crystal  symmetry  system  method  result  lab value
zincochromite (Cr2ZnO4)  -  at the r2SCAN+U geometry  G0W0 from HSE06  theoretical electronic band gap 5.2 eV  -
chalcopyrite InCuSe2  I-42d, no. 122  -  PBEsol  vL 4.01 km/s; vT 1.98 km/s; ΘD 227 K  longitudinal speed of sound 4.143 km/s (polycrystal, 295 K, ultrasonic pulse-echo), transverse speed of sound 1.982 km/s (polycrystal, 295 K, ultrasonic pulse-echo), Debye temperature 221.9 K (chalcopyrite)
skutterudite RhSb3  -  -  MS2  bulk modulus B 100 GPa  bulk modulus 95 GPa (skutterudite, powder, 298 K, Birch fit below 10 GPa, B0' fixed at 6, high-pressure XRD)
RhSi  P21/c  -  RPBE  lattice parameter a 4.631 angstrom; cell parameter along the b axis 4.616 angstrom; c 5.645 angstrom; β 115.14 °  a = 4.589, b = 4.573, c = 5.524 Å (powder, on the paper's own axes)